Computed values

Within r²SCAN, ZnO2 (space group Pnnm) is found to have an incompressibility of 163 GPa. As measured, ZnO2 (Pa-3) has a bulk modulus of 174 GPa (nanostructure, compression to 36 GPa at room temperature).

Na3V(SO4)3 (space group R3c, no. 161) was studied in r²SCAN, where its density equals 2.91 g/cc, its energy relative to competing phases equals 11 meV/atom and its cohesive energy Ec equals 4.58 eV per atom.

Within HSE06+D3, CaHfGe2Se6 (space group R3, no. 146) is found to have an average volume per atom of 25 Å^3/atom.

Cu6Cd6Al5GeS18 (space group Pm) was studied in r2SCANh, where its calculated E_gap with SO coupling equals 0.76 eV, its density equals 4.11 g/cc and its energy relative to competing phases equals 51 meV/atom.

Within r2SCAN+D4, TiNbTe4 (space group P21/m) is found to have an energy cost of exfoliation per unit area (ΔE_exf) of 18.5 meV/Å² and an exfoliation energy without dispersion correction of 5.9 meV/Å².

K33OF31 (space group R3m, no. 160) was studied in r2SCAN+rVV10, where its heat of formation equals -2.9 eV per atom.

Within r²SCAN, stannite-type Cu2HgSnSe4 is found to have a density of 6.41 g/cc, an energy relative to competing phases of -1 meV/atom and a cohesive energy Ec of 3.04 eV per atom. When it is measured, the density is 6.45 g/cm³ (tetragonal, experimental density).

Within r²SCAN, UCoGa5 (space group P4/mmm, no. 123) is found to have a largest site-resolved magnetic moment of 2.16 μ_B, a volume magnetization μ0M of 0.00 T, an unsigned degree of spin polarisation at EF of 0.00 % and a min(E_non-FM) − EFM of -81 meV per magnetic atom.